Computed values

At the MACE-MPA-0 (machine-learned potential) level, WTaC2 [P4/mmm, No. 123] shows a volume of 10.8 Å³ per atom.
Measurements on AuCrS2 (R3m) find a volume of 18.78 Å³/atom (diffraction). At the MACE-MPA-0 (machine-learned potential) level, AuCrS2 [P-3m1, No. 164] shows a volume of 17.4 Å³ per atom.